We ran r2SCAN on intermetallic NiPt (space group R-3m, No. 166) and found that its total magnetic moment per atom is 0.55 μ_B/atom. Experiment gives Ni0.5Pt0.5 (alloy, Fm-3m) a saturation moment per atom of 0.22 μB (average moment per atom). When titanium oxide (TiO2) (space group Fd-3m, No. 227) (at 4.5 GPa) is calculated with Buckingham (force field), the atomic volume is 24.3 Å³ per atom. Experiment gives TiO2 (P42/mnm) at ambient pressure a volume of 10.41 Å³/atom (diffraction). We ran HSE06 on potassium tantalum vanadium oxide (K2TaVO6) (space group Fm-3m, No. 225) and found that its calculated direct gap E_g,dir is 1.859 eV. We ran AM05 on fcc Ba and found that its calculated electronic band gap is 0.00 eV. As measured, Ba (bcc, Im-3m) has a band gap of 0 eV (a metal, no gap). When indium gallium nitride (InGa2N3) (space group I-4m2, No. 119) is calculated with r2SCAN+D3(BJ) (remark: without LO-TO splitting), the maximum zone-center phonon frequency (no LO-TO splitting) is 670 cm⁻¹. When intermetallic FeCo2Sn3 (space group Cmmm, No. 65) (+1% uniaxial deformation along [100]) is calculated with PBEsol, the d_max from Fe to its first coordination shell is 2.653 angstrom and the average transverse strain is -0.257 %. When yttrium nickel germanide (YNi2Ge2) (space group I4/mmm, No. 139) is calculated with r2SCAN, the atomic volume is 15.9 Å³ per atom. When barium strontium mercury arsenide (BaSrHgAs2) (space group P3m1, No. 156) is calculated with PET-MAD-S 1.6 (machine-learned potential), the softest optical mode frequency at q = 0 (negative if unstable) is 52.79 cm⁻¹. We ran PET-MAD-S 1.6 (machine-learned potential) on Sc5BN6 (space group P3m1, No. 156) (remark: without LO-TO splitting) and found that its maximum zone-center phonon frequency (no LO-TO splitting) is 1205 cm⁻¹. When La4N3F3 (space group P2/m, No. 10) (-1.5% (001) biaxial strain) is calculated with r2SCAN, the atomic volume is 17.5 Å³ per atom. We ran PBE+D3(BJ) on Na2Ga2Se3Te (space group P3m1, No. 156) and found that its density is 4.633 g cm⁻³, its average nearest-neighbor distance ⟨d_NN⟩ is 2.615 angstrom, its lattice parameter a is 3.966 angstrom, its lattice parameter c is 14.47 angstrom and its average Na-site bond length (4 nearest neighbors) is 2.945 angstrom. We ran PET-OMat-S (machine-learned potential) on intermetallic AgCo2Al6 (space group P4/mmm, No. 123) (at 4 GPa) and found that its atomic volume is 15.7 Å³ per atom.